DFT results

When 1T-HfS2 (No. 164) (biaxially strained by -3% in the (0001) plane) is calculated with PBE+D3(BJ), the mean atomic volume is 20.4 Å3/atom.
When a two-dimensional structure of Bi2 Ge1 Se2 Te2 is calculated with DFT-HSE06 (remark: doubtful), the VBM depth below vacuum is 6.14 eV.
When Sr2FeTaO6 (strontium iron tantalum oxide) (No. 123) (sheared by +4.5% between the [100] and [001] axes) is calculated with DFT-PBEsol, the average nearest-neighbor distance is 2.086 Å, the minimum first-shell coordination distance d_min of Ta is 1.959 Å and the longest Ta bond length in the first coordination shell is 1.962 Å.
We ran GFN1-xTB (tight binding) on a two-dimensional structure of ordered W0.5Mo0.5S2 (in-plane uniaxial ε = +1%, ⊥ shortest lattice translation) and found that its effective mass of electrons is 0.48 m₀.
We ran DFT-PBE on Mg1 Mn5 S3 Se3 (No. 156) (biaxially strained by -3% in the (10-10) plane) and found that its unit-cell parameter c is 19.34 Å, its ρ is 3.692 g cm⁻³, its average nearest-neighbor distance is 2.460 Å, its minimum first-shell coordination distance d_min of Mn is 2.390 Å, its longest Mn bond length in the first coordination shell is 2.566 Å and its out-of-plane strain normal to (10-10) is 3.497 %.
We ran DFT-PBEsol on InPO4 (P3121) and found that its arithmetic mean of the Voigt and Reuss shear moduli is 10.25 GPa, its Hill-averaged Young's modulus is 26.03 GPa, its elastic stiffness constant C11 is 26.82 GPa, its elastic stiffness constant C12 is 12.79 GPa and its elastic stiffness constant C13 is 8.72 GPa.
When Ge3 Mg1 O4 (No. 38) is calculated with rev-vdW-DF2, the mean atomic volume is 14.7 Å3/atom.
When Cd1 Ge2 O6 Zn1 (No. 146) is calculated with SevenNet-l3i5 (machine-learned potential), the elastic stiffness constant C44 is 19.59 GPa, the Poisson's ratio νH in the Hill approximation is 0.333, the isotropic aggregate VP is 5.142 km/s, the aggregate shear-wave velocity VS is 2.572 km/s and the elastic-constant Debye temperature TD is 384.6 K.
When ordered KCl0.5Br0.5 (No. 166) (biaxially strained by -2% in the (0001) plane) is calculated with vdW-DF2 (remark: without LO-TO splitting), the highest optical phonon frequency at Γ is 158 1/cm.
When BaSrIn2O5 (barium strontium indium oxide) (No. 9) (+1% axial strain in the [100] direction) is calculated with DFT-r2SCAN, the mean atomic volume is 16.4 Å3/atom.
We ran DFT-PBEsol on CrGaO3 (chromium gallium oxide) (No. 155) (biaxially strained by +2.25% in the (0001) plane) and found that its total magnetic moment per atom is 0.00 Bohr magnetons per atom.
We ran DFT-PBE on ordered Sn0.25Ge0.5Si0.25 (No. 8) (R3m atomic arrangement with 75% mixed pairs) and found that its mean atomic volume is 25.9 Å3/atom.
When TaCrN2 (tantalum chromium nitride) (No. 156) (ferromagnetic) is calculated with DFT (LDA) (remark: doubtful: it includes the strain energy of another functional's geometry), the E_f is -0.92 eV/atom.
When cubic SrTiO3 (No. 221) (biaxially strained by +2% in the (001) plane) is calculated with DFT-PBE, the E_strain is 9.586 meV atom⁻¹ and the avg. in-plane stress (+ = tension) is 6.303 GPa.
When ordered In0.25Al0.75As (No. 8) (+1% axial strain in the [001] direction) is calculated with DFT-PBEsol, the E_strain is 0.679 meV atom⁻¹ and the σ (uniaxial, tension positive) is 0.947 GPa.
We ran DFT-PBE on K6MnCl8 (potassium manganese chloride) (No. 225) and found that its mean atomic volume is 32.5 Å3/atom.
When ZnTiCo6C2 (zinc titanium cobalt carbide) (No. 123) is calculated with DFT-r2SCAN, the mean atomic volume is 10.2 Å3/atom.
When S3 Se1 Sn1 W1 (No. 156) is calculated with rev-vdW-DF2, the DOS within ~0.2 eV of EF is 0.230 states/eV per atom.
When NbHf3O8 (niobium hafnium oxide) (No. 21) (+1.6% axial strain in the [100] direction) is calculated with PET-MAD-S 1.6 (machine-learned potential), the mean atomic volume is 13.9 Å3/atom.
When OsAgS3 (R3c) (-2% biaxial strain in the (0001) plane) is calculated with DFT-PBE, the DOS within ~0.2 eV of EF is 0.665 states/eV per atom, the E_strain is 5.733 meV atom⁻¹ and the avg. in-plane stress (+ = tension) is -2.626 GPa.
When AgInPCl (P3m1) (+4.5% biaxial strain in the (10-10) plane, other dimensions held) is calculated with DFT-PBE (remark: without LO-TO splitting), the highest optical phonon frequency at Γ is 306 1/cm.
In experiments on CuCl (P63mc), the volume is 21.25 Å³/atom (diffraction). When beta-CuCl is calculated with DFT-PBEsol, the mean atomic volume is 18.6 Å3/atom.
When CuZn3 intermetallic (No. 194) is calculated with SevenNet-0 (machine-learned potential), the mean atomic volume is 13.8 Å3/atom.
We ran DFT-PBE on AgAlTe2 (silver aluminum telluride) (No. 164) (biaxially strained by +3% in the (0001) plane) and found that its a-axis length is 4.192 Å, its unit-cell parameter c is 6.866 Å, its ρ is 6.199 g cm⁻³, its average nearest-neighbor distance is 2.928 Å, its minimum first-shell coordination distance d_min of Al is 2.887 Å and its longest Al bond length in the first coordination shell is 2.887 Å.